First-principles data

At the MACE-MPA-0 (machine-learned potential) level, O4PbRhSr [I4mm] shows a mean atomic volume of 14 Å³/atom.
At the GFN1-xTB (tight binding) level, GaIn3N4 [P-43m] shows a mean atomic volume of 16 Å³/atom.
At the SevenNet-l3i5 (machine-learned potential) level, CeCuSn [P63mc] shows a mean atomic volume of 23 Å³/atom. In experiments on CeCuSn (P63/mmc), the volume is 23.84 Å³/atom (diffraction).
At the PET-OMAD-S (machine-learned potential) level, NiAs-type STi (+2.25% biaxial strain parallel to (0001)) shows a mean atomic volume of 15 Å³/atom. In the lab, unstrained STi (P63/mmc) shows a volume of 15.18 Å³/atom (diffraction).
At the DFT (PBEsol) level, C6Mo5W [Amm2] (-1% uniaxial strain parallel to [001]) shows a mean atomic volume of 10 Å³/atom.
According to EAM (force field), TaW2 [Fmmm] (+2.4% uniaxial strain along [001]) has a mean atomic volume of 17 Å³/atom.
At the DFT (r2SCAN) level, Ti3Sn [Cmcm] (-1% uniaxial strain along [010]) shows a mean atomic volume of 18 Å³/atom.
At the DFT (PBE) level, HfNb2Si5Ta2 [R3m] shows a mean atomic volume of 17 Å³/atom.
According to DFT (PBE), Fe4Co3Pt [P4/mmm] (+2% biaxial strain in the (100) plane) has a mean atomic volume of 12 Å³/atom.
At the PET-OMat-S (machine-learned potential) level, O4TiZr [P21212] (-1% biaxial strain parallel to (010)) shows a mean atomic volume of 11 Å³/atom.
According to MACE-MPA-0 (machine-learned potential), Al4As3P [Amm2] has a mean atomic volume of 23 Å³/atom.
According to rigid-ion Morse (force field), O8SiTiZr2 [Cmmm] has a mean atomic volume of 11 Å³/atom.
At the DFT (PBEsol) level, AlIn2N5Sc2 [R3m] (+0.8% biaxial strain parallel to (0001)) shows a mean atomic volume of 11 Å³/atom.
According to SevenNet-0 (machine-learned potential), MoO12W3 [P4mm] (P = 4 GPa) has a mean atomic volume of 14 Å³/atom.
At the DFT (PBE) level, HfO2PbS [P4/mmm] (P = 5 GPa) shows a mean atomic volume of 17 Å³/atom.
At the DFT (PBE) level, BaO9SnSr2Ti2 [P3m1] (+1% biaxial strain parallel to (11-20)) shows a mean atomic volume of 13 Å³/atom.